compound  space group  system  theory  remark  result  expt.
IrSi  #198  -  TPSS  -  theoretical electronic gap between occupied and empty levels 0.000 eV  -
FeCoNi  #12  (100) surface plane, 18.1 Å thick film  DFT-PBEsol  -  ⟨d<sub>NN</sub>⟩ 2.448 Å; separation of the film's two opposite outermost atomic planes 16.12 Å; shortest interatomic distance d<sub>min</sub> 2.435 Å  -
PdNiAl<sub>3</sub>  #156  (11-20) surface plane, 8.1 Å thick film  DFT-PBE  doubtful: it includes the strain energy of another functional's geometry  surface energy per unit area 1.59 J/m²  -
Ge<sub>2</sub>SeTe  #8  (010) surface plane, 8.1 Å thick film  DFT-r2SCAN  -  surface energy per unit area 0.28 J/m²  -
Ge<sub>5</sub>SiN<sub>8</sub>  #6  neutral germanium vacancy defect (Vac<sub>Ge</sub>) (site 3 of 5), 28-atom host supercell  DFT-r2SCAN  -  net μ<sub>spin</sub> per cell 4 μ_B  -
BaSrCa<sub>4</sub>F<sub>12</sub>  #12  -  PET-MAD-S 1.6+D3(BJ) (machine-learned potential)  -  formation energy from the elements -4.26 eV per atom  -
NiAs-type VP  #194  -  DFT-PBEsol  -  near-Fermi-level density of states (DOS, window half-width ≈ 0.2 eV) 0.608 states/eV per atom; avg. Fermi velocity v<sub>F</sub> 2.484 10⁵ m/s  -
Sn<sub>5</sub>Ge  #1  -  DFT-PBEsol  doubtful  near-Fermi-level density of states (DOS, window half-width ≈ 0.4 eV) 0.118 states/eV per atom  -
Ba<sub>2</sub>TaSnO<sub>6</sub>  #123  neutral barium vacancy defect (Vac<sub>Ba</sub>) (site 2 of 3), 40-atom host supercell  DFT-PBE  -  near-Fermi-level density of states (DOS, window half-width ≈ 0.4 eV) 0.110 states/eV per atom  -
InGaAlP<sub>3</sub>  #20  (110) surface plane, 15.9 Å thick film  DFT-PBEsol  -  surface energy per unit area 1.32 J/m²  -
Sc<sub>2</sub>Zn<sub>2</sub>InGaO<sub>8</sub>  #8  -  MACE-MPA-0 (machine-learned potential)  -  formation energy from the elements -2.32 eV per atom  -
Ge<sub>2</sub>Si<sub>3</sub>  #12  boron atom occupying a silicon lattice site (B<sub>Si</sub>) (next to 4 Ge), site fraction 1/18  DFT-PBEsol  doubtful  ΔE<sub>sub</sub> 0.76 eV  -
PdSi  #198  (001) surface plane, 7.3 Å thick film  DFT-PBE  -  vacuum work function 4.59 eV  -
HfZr<sub>2</sub>TiSi<sub>4</sub>  #6  -  WC  -  near-Fermi-level density of states (DOS, window half-width ≈ 0.4 eV) 0.353 states/eV per atom  -
Bi<sub>2</sub>BrI<sub>5</sub>  #8  -  PET-OMAD-S+D3(BJ) (machine-learned potential)  -  G<sub>Hill</sub> 7.86 GPa; isotropic Young's modulus in the Voigt–Reuss–Hill (VRH) scheme 20.27 GPa; Hill-averaged Poisson ratio 0.290  -
GeBi<sub>4</sub>Te<sub>7</sub>  #164  neutral germanium-on-bismuth antisite (Ge<sub>Bi</sub>) (site 1 of 2), supercell size: 36 atoms, reference: pure elements  DFT (LDA)  doubtful: it includes the strain energy of another functional's geometry  E<sub>form</sub> 0.92 eV  -
2H-SiC  -  (10-10) surface plane, H-terminated 8.0 Å slab  DFT-PBE  -  theoretical min. direct gap 3.144 eV  bulk SiC (cubic, F-43m): smallest direct gap = 6.0 eV (300 K)
NbCo<sub>2</sub>SbS<sub>2</sub>  #31  (100) surface plane, 3.6 Å thick film  DFT-PBEsol  -  ⟨d<sub>NN</sub>⟩ 2.230 Å; separation of the film's two opposite outermost atomic planes 2.916 Å; shortest interatomic distance d<sub>min</sub> 2.150 Å  -
Ni<sub>2</sub>GeSi  #26  -  r²SCAN+rVV10  -  near-Fermi-level density of states (DOS, window half-width ≈ 0.2 eV) 0.263 states/eV per atom  -
Ti2NbCN2  P3m1  neutral C vacancy, 24-atom cell  DFT-r2SCAN  -  mean outward relaxation of the nearest neighbours around the defect 0.055 Å; maximum displacement of a host atom from its unrelaxed position 0.075 Å  -
Ge<sub>3</sub>Si<sub>5</sub>  #8  -  DFT-r2SCAN  -  theoretical maximum bandgap in the neighbourhood of the Fermi energy 0.754 eV; theoretical electronic gap between occupied and empty levels 0.754 eV  -
rock-salt NbC  #225  (001) surface plane, 8.9 Å thick film  DFT-PBEsol  -  near-Fermi-level density of states (DOS, window half-width ≈ 0.2 eV) 0.400 states/eV per atom  -
corundum V2O3  R-3c  -  DFT-PBEsol  -  maximum site-projected spin moment 0.805 μ_B  ordered moment = 1.2 μB (for V)
ZrNb<sub>2</sub>  #69  (010) surface plane, 19.7 Å thick film  DFT-PBE  -  vacuum work function 4.27 eV  -
Cd2AsBr  P3m1  substitutional antimony on the cadmium site (4-fold site), sublattice concentration 1/18  DFT-r2SCAN  doubtful: it includes the strain energy of another functional's geometry  ΔE<sub>sub</sub> 0.95 eV  -
Cr<sub>2</sub>SOBr<sub>2</sub>  -  2D form  DFT (LDA)  doubtful  IP 5.32 eV  -
Cr<sub>2</sub>GaC MAX phase  -  (10-10) surface plane, 12.3 Å thick film  DFT-PBEsol  -  total magnetic moment per atom 0.28 Bohr magnetons per atom  -
Ga<sub>3</sub>Al<sub>2</sub>P<sub>5</sub>  #160  (11-20) surface plane, 3.9 Å thick film  PET-OMAD-S+D3(BJ) (machine-learned potential)  -  surface energy per unit area 1.04 J/m²  -
rock-salt NaBr  #225  -  TPSS  -  theoretical band-gap energy 4.43 eV  band gap = 7.1 eV
HfTa3O8  C2/m  -  optB88-vdW  -  formation energy from the elements -3.11 eV per atom  -
Hf<sub>3</sub>TiC<sub>4</sub>  #12  neutral hafnium vacancy defect (Vac<sub>Hf</sub>) (site 1 of 2), 32-atom host supercell  DFT-PBE  -  near-Fermi-level density of states (DOS, window half-width ≈ 0.4 eV) 0.275 states/eV per atom  -
InGaSSe  #160  2D form, 3 ML  PBE+D3  doubtful: the cell may not be fully relaxed  IP 5.57 eV  -